According to PBEsol, α-quartz SiO2 (P3_221) (at 1.5 GPa) has an elastic stiffness constant C33 of 107.4 GPa, an elastic stiffness constant C44 of 54.43 GPa, a ν_H of 0.128, a longitudinal wave speed c_L in a polycrystal of 5.857 km s⁻¹, a S-wave velocity of the polycrystalline material of 3.826 km s⁻¹ and an elastic Debye temperature θ_D of 540.0 K. Experiment gives SiO2 (P3121) at ambient pressure a transverse speed of sound of 4.09 km/s (295 K, Voigt-Reuss-Hill average of measured elastic constants). Experiment gives SiO2 (quartz, P3121) at ambient pressure a C44 of 57.94 GPa (single crystal, constant electric field) and a longitudinal speed of sound of 5900 m/s. Experiment gives SiO2 (trigonal, P3121) at ambient pressure a Poisson's ratio of 0.082 (polycrystal, 293 K). Experiment gives SiO2 (α quartz, P3121) at ambient pressure a C33 of 105.9 GPa (single crystal). Experiment gives SiO2 (α, P3121) at ambient pressure a Debye temperature of 572 K (calorimetric, from low-temperature specific heat).
At the HSE06 level, BaMgAu2V2O8 (P-3) shows an enthalpy of formation of -2.01 eV atom⁻¹.
At the r2SCAN level, CoInSn4 (P4/mmm) (in the CoAuSn4 lattice) shows an intraband plasma frequency ω_p (isotropic average) of 5.420 eV, a bare in-plane plasma frequency ω_p,ab of 5.771 eV, a free-carrier plasma energy in the c direction of 4.636 eV, a product of resistivity and electron mean free path, averaged over directions of 12.04 10⁻¹⁶ Ω m², an in-plane ρλ product of 10.66 10⁻¹⁶ Ω m² and a ρλ along the c-axis of 16.21 10⁻¹⁶ Ω m².
At the r2SCAN level, D022 VPd3 ((001) in-plane biaxial strain of +1%) shows an ε_⊥ (normal to the (001) plane) of -1.073 %.
At the r2SCAN-L level, LiAgSe (Cmme) shows a calculated lowest direct band-gap energy E_dir of 2.532 eV.
At the HSE06 level, Mg3ZnSe4 (R-3m) shows a volume of 20.0 Å3/atom.
At the optB88-vdW level, TiRu5Si4 (P4/mmm) (remark: doubtful: it includes the strain energy of another functional's geometry) shows an enthalpy of formation of -0.50 eV atom⁻¹.
At the mBEEF level, Cd2ZnF6 (P-3m1) shows a volume of 11.9 Å3/atom.
At the PBEsol level, CaAg2Se2 (P-3m1) shows an elastic stiffness constant C13 of 42.43 GPa, an elastic stiffness constant C33 of 89.28 GPa, an elastic stiffness constant C44 of 25.55 GPa, a ν_H of 0.324, a longitudinal wave speed c_L in a polycrystal of 3.877 km s⁻¹ and a S-wave velocity of the polycrystalline material of 1.977 km s⁻¹.
At the PBEsol level, K2NiF4-type Ba2RuO4 shows an enthalpy of formation of -2.15 eV atom⁻¹.
At the PET-OMAD-S (machine-learned potential) level, K2SCl6 (Fm-3m) shows a G_VRH of 10.19 GPa, a Hill Young's modulus E_H of 25.16 GPa, an elastic stiffness constant C11 of 25.90 GPa, an elastic stiffness constant C12 of 10.71 GPa, an elastic stiffness constant C44 of 12.41 GPa and a ν_H of 0.234.
At the PBEsol level, B2Ga4As3Sb3 (P3m1) shows a G_VRH of 32.24 GPa, a Hill Young's modulus E_H of 83.36 GPa, an elastic stiffness constant C11 of 98.32 GPa, an elastic stiffness constant C12 of 50.72 GPa, an elastic stiffness constant C13 of 39.58 GPa and an elastic stiffness constant C33 of 153.1 GPa.
At the r2SCAN level, In4N3P (I-42m) shows a volume of 17.8 Å3/atom.
According to r2SCAN, Cr2InGaO8 (Imm2) (in the Mo2InGaO8 lattice) has a lowest zone-centre optic mode frequency (negative when imaginary) of -310.4 cm⁻¹.
At the r2SCAN level, ZrRh2Ga (I4/mmm) shows an intrinsic resistivity at 300 K of 18.4 uOhm cm.
At the PBEsol level, Ag2HgSnS2Se2 (Fmm2) shows an enthalpy of formation of -0.22 eV atom⁻¹.